Calculated properties

r²SCAN predicts that Ti₂BiSbAs₂ in No. 8 has a V/N of 19.9 Å³ per atom.
r²SCAN gives AuAgBr6 in P312 a V/N of 27.9 Å³ per atom.
MACE-MPA-0 (machine-learned potential) predicts that Hf₆Mn₃NiIr₂ in No. 71 has a V/N of 16.5 Å³ per atom.
LAK predicts that MgY₃C in No. 221 has a V/N of 25.5 Å³ per atom.
r²SCAN predicts that HgMgSe₂ in No. 156 has a V/N of 27.9 Å³ per atom.
MACE-MPA-0+D3(BJ) (machine-learned potential) predicts that RbK₄AuBi₂ in No. 166 has a V/N of 37.5 Å³ per atom.
LDA predicts that BaAuInGa2 in Imm2 has a V/N of 23.0 Å³ per atom.
Experimentally, CsAlO2 (Fd-3m) has a volume of 16.60 Å³/atom (diffraction). mBEEF gives CsAlO₂ in No. 141 a V/N of 16.9 Å³ per atom.
r²SCAN gives CsZnSbCl₆ in No. 149 a V/N of 33.7 Å³ per atom.
r²SCAN gives Ti₃Mo₃Ge₂Si in No. 189 a V/N of 15.4 Å³ per atom.
WC predicts that TiNi₂ in No. 227 has a V/N of 12.1 Å³ per atom.
HSE06 predicts that Ni₂PdO₄ in No. 65 has a V/N of 10.6 Å³ per atom.
vdW-DF3-opt2 predicts that Sn₃CuO₄ in No. 38 has a V/N of 17.6 Å³ per atom.
HSE12 gives NaGaAs in C2/m (at 1.5 GPa) a V/N of 22.4 Å³ per atom.
LDA predicts that ScAlN₂ in No. 156 (at p = 10 GPa) has a V/N of 10.8 Å³ per atom.
r²SCAN gives LaCuAl₂Ga in No. 107 (biaxial ε∥ = -1.5%, (001) plane) a V/N of 19.0 Å³ per atom.
Experiment gives MoN (P63mc) at ambient pressure a volume of 10.01 Å³/atom (diffraction). HSE06 predicts that MoN in P63/mmc (at 6 GPa) has a V/N of 9.6 Å³ per atom.
Experimentally, unstrained Zn2SiO4 (R-3) has a volume of 12.52 Å³/atom (diffraction). PBEsol predicts that Zn₂SiO₄ in No. 121 (+0.5% uniaxial deformation along [001]) has a V/N of 12.3 Å³ per atom.
AM05 gives AuInSn in No. 186 a V/N of 23.7 Å³ per atom.
HSE06+D3(BJ) gives Ga₂IClBr₄ in No. 1 a V/N of 27.6 Å³ per atom.
Experiment gives Ag (P63/mmc) a volume of 17.81 Å³/atom (diffraction). r²SCAN predicts that hcp Ag in P63/mmc has a V/N of 17.3 Å³ per atom.
PBEsol gives AsOF in No. 166 a V/N of 12.5 Å³ per atom.
r²SCAN predicts that Rb₃Ag₂I₅ in No. 71 has a V/N of 39.9 Å³ per atom.
r²SCAN gives Au2In2CuSb in R3m a V/N of 22.3 Å³ per atom.